Computed values

| compound | symmetry | system | theory | remark | result | expt. |
|---|---|---|---|---|---|---|
| Ga2Co3Fe | P4/mmm | (101) face, film thickness 8.1 Å | HSE06 | doubtful | WF 4.25 eV | - |
| TaYO4 | Pmn21 | - | PBEsol | - | E_f -3.14 eV atom⁻¹ | TaYO4 (M' monoclinic, P2/c): formation enthalpy = -2067 kJ/mol (powder, 298 K, oxide melt solution calorimetry with literature oxide enthalpies) |
| Sn4Ti6Zr | R-3m | neutral native Sn interstitial, supercell size: 33 atoms | r²SCAN | - | displacement d_max of the most displaced host atom 0.458 Å | - |
| Cs2UI2Br4 | I4/mmm | - | PET-OMat-S (machine-learned potential) | - | highest zone-center phonon frequency of the computed cell 182.3 cm⁻¹; mixing energy relative to Cs2UBr6 and Cs2UI6 in the Fm-3m structure 1.494 meV/atom | - |
| Ca3Cu2O5 | Immm | (010) surface, 7.6 Å film | r2SCAN+D4 | - | ionization potential 4.09 eV | - |
| PdNi2Si4 | R-3m | Al substituting for Si (9-fold site), 1 in 16 | r²SCAN | - | cell length a 3.670 Å; c-axis lattice parameter 24.52 Å; average distance from the dopant site to its 9 nearest neighbors 2.693 Å; relative variation of the volume per atom 0.354 % | - |
| Ru9Zr2HfC3 | P-3m1 | - | r²SCAN | - | E_f -0.41 eV atom⁻¹ | - |
| CuCo7 | Imm2 | - | EAM (force field) | - | mean atomic volume 11.2 Å3/atom | - |
| MnBa2Te3 | Pnma | Sb incorporated on the Te sublattice (site 3 of 3), site fraction 1/24 | r²SCAN | not the ground state | calculated widest gap in the density of states around EF 0.816 eV; calculated occupied-unoccupied gap 0.244 eV | - |
| Ta2WCu | P4/mmm | (110) surface, 4.6 Å film | r²SCAN | - | specific surface energy 2.54 J/m2 | - |
| V4MoSSe9 | R3m | neutral vanadium vacancy (site 4 of 4), supercell size: 45 atoms | rVV10 | - | mean outward relaxation of the nearest neighbours around the defect -0.011 Å; displacement d_max of the most displaced host atom 0.086 Å | - |
| GaIn3As4 | Cm | Pb incorporated on the Ga sublattice (site 1 of 2), site fraction 1/6 | HISS | doubtful | total spin moment ms of the cell 0.500 μB; largest single-site spin moment (m_max) 0.067 μB | - |
| MoHfCN | P31m | - | r²SCAN | - | cell length a 5.292 Å; c-axis lattice parameter 5.900 Å | - |
| Sc4STe5 | C2/m | (010) face, film thickness 7.8 Å | PBEsol | - | E_vac − E_CBM 4.54 eV | - |
| PtCs2Cl2Br2 | Pmm2 | - | HSE06 | - | calculated band-gap energy 3.38 eV | - |
| ZnRhSb | F-43m | (110) face, film thickness 4.3 Å | PBEsol | - | specific surface energy 1.04 J/m2 | - |
| MoNb7 | I4/mmm | W incorporated on the Mo sublattice, site fraction 1/4 | r²SCAN | - | cell length a 4.632 Å; c-axis lattice parameter 13.16 Å; average distance from the dopant site to its 8 nearest neighbors 2.826 Å; relative variation of the volume per atom 0.052 % | - |
| In2ZnAg4 | C2/m | (100) face, film thickness 5.8 Å | r²SCAN | - | mean distance to the closest neighbouring atom 2.738 Å; film thickness measured between the outermost atomic centers 4.243 Å; minimum nearest-neighbour distance 2.624 Å | - |
| WCrMn4 | F-43m | Cu substituting for Cr, 1 in 4 | LDA | doubtful: it includes the strain energy of another functional's geometry | substitution energy 0.52 eV | - |
| RuCrTa6 | I4/mmm | - | HSE06 | - | density of states within about 0.4 eV of the Fermi energy 0.544 states/eV per atom | - |
| InCdLiTeSe2 | P1 | - | r2SCAN+D4 | - | mixing energy relative to LiCdInSe3 and LiCdInTe3 in the Cm structure 1.043 meV/atom | - |
| Zr3TeSe2 | R32 | - | optPBE-vdW | - | GH 63.11 GPa; E_Hill 157.7 GPa; highest zone-center phonon frequency of the computed cell 233.2 cm⁻¹; mixing energy relative to ZrTe and ZrSe in the P-6m2 structure 43.44 meV/atom; polycrystalline Poisson's ratio ν (Hill average) 0.250; longitudinal sound speed in the polycrystalline material 5.180 km/s | - |
| A15 Mo3Ge | - | Pd incorporated on the Ge sublattice, site fraction 1/8 | r²SCAN | - | substitution energy 0.74 eV | - |
| CoYGe | P4/nmm | neutral Co antisite on the Y site, vs. pure elements, 24 atoms/cell | r2SCAN+rVV10 | - | ΔEf 2.64 eV | - |